La₂YO₃ (P-3m1, trigonal) | GAM (remark: without LO-TO splitting) | maximum zone-center phonon frequency (no LO-TO splitting) 337 1/cm
Lu2Sn2O7 (Fd-3m) | r²SCAN+D3(BJ)-ATM (remark: without LO-TO splitting) | maximum zone-center phonon frequency (no LO-TO splitting) 769 1/cm
Rb2NaHgF6 (Fm-3m) | HSE (remark: without LO-TO splitting) | maximum zone-center phonon frequency (no LO-TO splitting) 445 1/cm
β-aluminum titanate (Cmcm, orthorhombic), +2.4% [010] uniaxial strain | GGA-PBEsol (remark: without LO-TO splitting) | maximum zone-center phonon frequency (no LO-TO splitting) 847 1/cm
Nb₂CrZn (P4/mmm, tetragonal), keeping the Nb₂MoZn lattice | r²SCAN (remark: without LO-TO splitting) | maximum zone-center phonon frequency (no LO-TO splitting) 248 1/cm
Al₃BP₃Sb (P3m1, trigonal) | MACE-MPA-0 (machine-learned potential) (remark: without LO-TO splitting) | maximum zone-center phonon frequency (no LO-TO splitting) 458 1/cm
CuAu-ordered Ga₀.₅Al₀.₅N (P-4m2, tetragonal), +1.12% [100]/[001] shear strain | GGA-PBEsol (remark: without LO-TO splitting) | maximum zone-center phonon frequency (no LO-TO splitting) 688 1/cm
BaPb₂V₆O₁₈ (C2, monoclinic), +1.5% [001]/[010] shear strain | HSE (remark: without LO-TO splitting) | maximum zone-center phonon frequency (no LO-TO splitting) 1022 1/cm
AgSF₆ (Fm-3m, cubic) | GGA-PBEsol (remark: without LO-TO splitting) | maximum zone-center phonon frequency (no LO-TO splitting) 547 1/cm
niobium monosulfide (P-6m2, hexagonal) | LDA (remark: without LO-TO splitting) | maximum zone-center phonon frequency (no LO-TO splitting) 382 1/cm
In2GaAlSe4 (C2), +4.5% biaxial strain in the (001) plane, other dimensions held | GGA-PBEsol (remark: without LO-TO splitting) | maximum zone-center phonon frequency (no LO-TO splitting) 340 1/cm
AgZn₂ (P-3m1, trigonal), keeping the PtZn₂ lattice | PET-OMat-S (machine-learned potential) (remark: without LO-TO splitting) | maximum zone-center phonon frequency (no LO-TO splitting) 204 1/cm
TeSe₂ (C2, monoclinic) | optB88-vdW (remark: doubtful: it relaxed to a cell whose proportions differ from the given one's by over 8%; without LO-TO splitting) | maximum zone-center phonon frequency (no LO-TO splitting) 175 1/cm
Ca₂O₂Cl₃ (C2/m, monoclinic), -3% strain along the [100] axis, no transverse cell relaxation | r²SCAN (remark: without LO-TO splitting) | maximum zone-center phonon frequency (no LO-TO splitting) 1158 1/cm
indium oxide (P6₃/mmc, hexagonal) | LDA (remark: without LO-TO splitting) | maximum zone-center phonon frequency (no LO-TO splitting) 621 1/cm [lab value: In2O3 (cubic bixbyite, Ia-3): highest zone-centre phonon 628 cm⁻¹ (powder, 300 K, Raman scattering)]
Ra₂LaSbO₆ (R-3, rhombohedral), +0.75% [11-20] uniaxial strain | GGA-PBEsol (remark: without LO-TO splitting) | maximum zone-center phonon frequency (no LO-TO splitting) 699 1/cm